- ZrSnSe4 (P2/m), 2D sheet, 2 layers: optB88-vdW E_vac − EF 6.1 eV
- Ga2BiSe4 (P4/nnc), substitutional Al impurity at the Ga site (AlGa) (site 1 of 2), 1 in 8: LDA (remark: doubtful: it includes the strain energy of another functional's geometry) substitutional energy -0.7 eV
- fluorite-type Al2Cu(110) surface (Fm-3m), 6.1 Å film: PBE nearest-neighbor distance averaged over all atoms 2.503 Å, film thickness t from the outermost nuclear positions 4.115 Å, shortest interatomic distance 2.501 Å
- BaSrTiNbO6 (F-43m): PBE (remark: doubtful: it includes the strain energy of another functional's geometry) E_form -3.0 eV atom⁻¹
- TiWSi4(110) surface (F222), 8.1 Å film: PBEsol specific surface energy 2.6 J/m²
- Cd5AgIn2 (I4/mmm): SevenNet-0 (machine-learned potential) E_form 0.0 eV atom⁻¹
- Nb3B2(100) surface (P4/mbm), 9.3 Å film: PBEsol E_vac − EF 3.9 eV [observed: Nb3B2 (P4/mbm): work function 3.3 eV (thermionic emission)]
- TiSi (Cmmm): vdW-DF-cx (remark: doubtful: it includes the strain energy of another functional's geometry) E_form -0.6 eV atom⁻¹ [observed: TiSi (Pnma): formation enthalpy -143 kJ/mol (mass spectrometry)]
- LaTe3 (Cmcm), 2D sheet, 1 layer: PBE+D3(BJ) E_form -1.0 eV atom⁻¹
- MgZnSiO4 (Imma), neutral O-site vacancy (VO) (next to 1 Mg, 2 Si and 1 Zn), 28-atom cell: HSE06+D3(BJ) computed widest gap in the density of states around EF 3.076 eV, computed HOMO-LUMO gap 3.076 eV
- InTe, (110) surface slab, about 13 Å thick, with Hg for the outermost In: PBEsol E_vac − EF 4.6 eV
- wurtzite CdS (P63mc), Br substituting for S, 25% Br: PBE+D3 computed widest gap in the density of states around EF 0.397 eV, computed HOMO-LUMO gap 0.000 eV [observed: undoped CdS (P63mc): band gap 2.42 eV (bulk)]
- InGaScAlO6 (Cm): MACE-MPA-0 (machine-learned potential) E_form -2.5 eV atom⁻¹
- Cu3Sn, (0001) surface slab, about 9 Å thick, with Rh for the outermost Sn: PBE E_vac − EF 4.8 eV
- Si5C3Ge2 (C2), (100) surface, 3.8 Å film: PBE E_vac − EF 4.9 eV
- ZrTiO4 (I-4m2), Nb substituting for Ti, under -1% of biaxial strain in the (001) plane, 1 in 5: r2SCAN (remark: doubtful) M_tot per cell 0.125 μ_B, largest on-site spin moment 0.021 μ_B